## La₅Si₃O₁₃ (P6₃/m, #176)
DFT-HSE06 results
computed smallest valence-to-conduction band separation at the same k-point: 0.84 eV

## Cd5Te4Se (I-4)
DFT-HSE06 results
computed smallest valence-to-conduction band separation at the same k-point: 1.52 eV
computed band-gap energy (incl. SOC): 1.25 eV
measured: Cd5Te4Se (alloy, F-43m): band gap 1.43 eV (photoluminescence)

## Al₄CdSb₄S (R3m, #160)
DFT-HSE06 results
computed smallest valence-to-conduction band separation at the same k-point: 1.34 eV
computed band-gap energy (incl. SOC): 1.13 eV

## BaPb3O4 (P-62c)
DFT-HSE06 results
computed smallest valence-to-conduction band separation at the same k-point: 2.91 eV

## TiCrSbO₆ (P4₂nm, #102)
DFT-HSE06 results
computed smallest valence-to-conduction band separation at the same k-point: 3.42 eV
volumetric mass density: 5.53 g/cm^3
energy above the convex hull of competing phases: 12 meV atom⁻¹

## orthorhombic perovskite AlScO₃
DFT-HSE06 results
computed smallest valence-to-conduction band separation at the same k-point: 6.77 eV

## Hf₂HoNaO₆ (Imm2, #44)
DFT-HSE06 results
remark: 4f levels left out
computed smallest valence-to-conduction band separation at the same k-point: 6.01 eV

## PtCa₂N₂ (I4/mmm, #139)
DFT-HSE06 results
computed smallest valence-to-conduction band separation at the same k-point: 1.31 eV

## Sr₄Ba₃O₇ (Immm, #71)
DFT-HSE06 results
computed smallest valence-to-conduction band separation at the same k-point: 3.86 eV
computed band-gap energy (incl. SOC): 3.78 eV

## In2Ge2O7 (Fd-3m)
DFT-HSE06 results
computed smallest valence-to-conduction band separation at the same k-point: 3.12 eV
computed band-gap energy (incl. SOC): 3.09 eV
measured: In2Ge2O7 (C2/m): band gap 4.43 eV

## SnTi₂O₆ (P4₂/mnm, #136)
DFT-HSE06 results
computed smallest valence-to-conduction band separation at the same k-point: 3.32 eV
computed band-gap energy (incl. SOC): 3.32 eV
volumetric mass density: 5.27 g/cm^3
energy above the convex hull of competing phases: 50 meV atom⁻¹

## Pb₂Rb₂Te₃ (I2₁3, #199)
DFT-HSE06 results
computed smallest valence-to-conduction band separation at the same k-point: 1.93 eV
computed band-gap energy (incl. SOC): 1.18 eV

## AlSiCN (R3m, #160)
DFT-HSE06 results
computed smallest valence-to-conduction band separation at the same k-point: 3.47 eV
volumetric mass density: 3.25 g/cm^3

## Zn₂MgTe₂S (Imm2, #44)
DFT-HSE06 results
computed smallest valence-to-conduction band separation at the same k-point: 2.63 eV
computed band-gap energy (incl. SOC): 2.46 eV

## Rb6SeI4 (R-3c)
DFT-HSE06 results
computed smallest valence-to-conduction band separation at the same k-point: 2.53 eV

## Ba₂PO₃N (Pnma, #62)
DFT-HSE06 results
computed smallest valence-to-conduction band separation at the same k-point: 4.94 eV
computed band-gap energy (incl. SOC): 4.94 eV

## SnLi₂Se₃ (Cc, #9)
HSE06+D3 results
computed smallest valence-to-conduction band separation at the same k-point: 2.32 eV
computed band-gap energy (incl. SOC): 2.23 eV
volumetric mass density: 4.28 g/cm^3
energy above the convex hull of competing phases: 18 meV atom⁻¹
measured: SnLi2Se3 (monoclinic): density 4.078 g/cm³ (single crystal, calculated from X-ray cell)

## VBiCa₂O₆ (Cmc2₁, #36)
DFT-HSE06 results
computed smallest valence-to-conduction band separation at the same k-point: 4.15 eV
computed band-gap energy (incl. SOC): 3.99 eV

## Y₂Ge₂O₇ (P2₁/m, #11)
DFT-r2SCAN results
computed smallest valence-to-conduction band separation at the same k-point: 4.59 eV

## NaNbO3 (R3c)
DFT-HSE06 results
computed smallest valence-to-conduction band separation at the same k-point: 4.30 eV
measured: NaNbO3 (Pbcm): smallest direct gap 4.45 eV (295 K, spectroscopic ellipsometry)

## AgCuIn2Sn2S8 (C2221)
DFT-HSE06 results
computed smallest valence-to-conduction band separation at the same k-point: 1.93 eV
computed band-gap energy (incl. SOC): 1.77 eV

## Ga₄Sr₃O₉ (P1̄, #2)
DFT-HSE06 results
computed smallest valence-to-conduction band separation at the same k-point: 4.70 eV

## zinc-blende MgSe
DFT-HSE06 results
computed smallest valence-to-conduction band separation at the same k-point: 3.67 eV
measured: band gap 4.0 eV (zincblende)

## K2GeOS2 (Cmc21)
DFT-HSE06 results
computed smallest valence-to-conduction band separation at the same k-point: 3.68 eV